DFT results

crystal  symmetry  system  functional  result  expt.
Ca2Sn  Fm-3m  on the lattice of Ca2Ge  M08-SO  theoretical smallest direct gap 2.870 eV  unstrained Ca2Sn (Pnma): band gap 0.9 eV (298 K, from conductivity slope or optical absorption edge, not stated which)
Mg₄ZnS₃Se₂  #160  -  HSE06  theoretical smallest direct gap 3.261 eV  -
In3Al2P4Sb  Imm2  +1.6% uniaxial strain along [100], other dimensions held  HSE06  theoretical smallest direct gap 1.346 eV; energy relative to the unstrained cell 2.522 meV/atom; uniaxial stress, positive in tension 1.987 GPa  -
InAl2N3  P3m1  +1.5% uniaxial strain along [0001]  DD-RSH-CAM  theoretical smallest direct gap 2.484 eV  -
PbCdBr₂I₂  #12  +3.38% [010]/[001] shear strain  GW (G₀W₀@HSE06)  theoretical smallest direct gap 4.274 eV  -
PbZnSeTe  R3m  -  HSE06  theoretical smallest direct gap 1.665 eV; hole mass (harmonic mean over directions) 0.372 m_e  -
CaO₂  #33  -3% biaxial strain in (001), no Poisson relaxation  DSH  theoretical smallest direct gap 8.373 eV  -
Zr₂Pt₂GeSn  #160  fixed Ti₂Pt₂GeSn cell  LDA  theoretical smallest direct gap 1.487 eV  -
NbVO₅  #40  -  HSE06  theoretical smallest direct gap 3.491 eV  -
ZrTiN₂O  #12  -  r2SCAN  theoretical smallest direct gap 1.216 eV  -
cotunnite HfO2  Pnma  -  MS-B86bl  theoretical smallest direct gap 3.692 eV  HfO2 (monoclinic, P21/c): smallest direct gap 5.61 eV (powder, 300 K, diffuse reflectance)
4H-SnS₂  -  +2% biaxial strain in (0001), no Poisson relaxation  HSE06+D3(BJ)  theoretical smallest direct gap 2.408 eV  unstrained SnS2 (P-3m1): smallest direct gap 2.88 eV (optical measurement)
CuAl₂Se₃Cl  #8  -  B3PW91  theoretical smallest direct gap 2.868 eV  -
PbSnSSe  #160  biaxially strained by +1.6% in the (0001) plane  HSE06  theoretical smallest direct gap 0.304 eV; energy relative to the unstrained cell 2.966 meV/atom; mean in-plane stress, positive in tension 1.221 GPa  -
Ba₂CaO₃  #15  +2.4% [001]/[010] shear strain  DD-r²SCANH  theoretical smallest direct gap 5.707 eV  -
hexagonal ZnSe  -  biaxially strained by -4.5% in the (101̄0) plane  r²SCAN+D4  theoretical smallest direct gap 2.023 eV  unstrained ZnSe (wurtzite, P63mc): band gap 2.83 eV
NaLiTeO₄  #82  uniaxial strain ∥ [110]: +2.4%  B3LYP  theoretical smallest direct gap 5.082 eV; energy relative to the unstrained cell 0.710 meV/atom; uniaxial stress, positive in tension 0.573 GPa  -
In2Al3As4Sb  R3m  on the lattice of In2Al3P4Sb  r2SCAN  theoretical smallest direct gap 1.226 eV  -
Ca₃Al₂Te₆  #146  biaxially strained by -3% in the (0001) plane  DD-RSH-CAM  theoretical smallest direct gap 2.215 eV  -
Be2STe  I-42d  +3.6% biaxial strain in the (001) plane, other dimensions held  DD-RSH-CAM  theoretical smallest direct gap 3.225 eV  -
CsNaZn₂P₂  #99  -  B3PW91  theoretical smallest direct gap 1.647 eV  -
Ba4O3  P-43m  -  r2SCAN  theoretical smallest direct gap 0.529 eV  -
Sr₃BPO₃  #194  fixed Ba₃BPO₃ cell  mTASK  theoretical smallest direct gap 4.343 eV  -
rock-salt MgSe  -  uniaxial strain ∥ [111]: -2%  RS-DDH  theoretical smallest direct gap 3.519 eV  unstrained MgSe (zinc blende, F-43m): band gap 4.05 eV (300 K)
MgLi2SnTe4  I-4  -  DD-r²SCANH  theoretical smallest direct gap 2.656 eV  -
LaOBr  #129  at a pressure of 1.5 GPa  optB88-vdW  theoretical smallest direct gap 3.687 eV  LaOBr (P4/nmm) at ambient pressure: band gap 5.35 eV (powder, diffuse reflectance)
InGaAl₂Sb₄  #115  -  PBEsol  theoretical smallest direct gap 0.473 eV  -
GeF₄  #217  -  GLLB-SC  theoretical smallest direct gap 10.40 eV  -
Ba₂SeTe  #166  fixed Pb₂SeTe cell  WC  theoretical smallest direct gap 1.077 eV  -
KNaZnTe₂  #119  -  MS2  theoretical smallest direct gap 1.410 eV  -
KHS  P21/m  -  rSCAN  theoretical smallest direct gap 3.692 eV  -
ZrPtGe  #216  biaxially strained by -3% in the (001) plane  HSE06  theoretical smallest direct gap 2.347 eV  -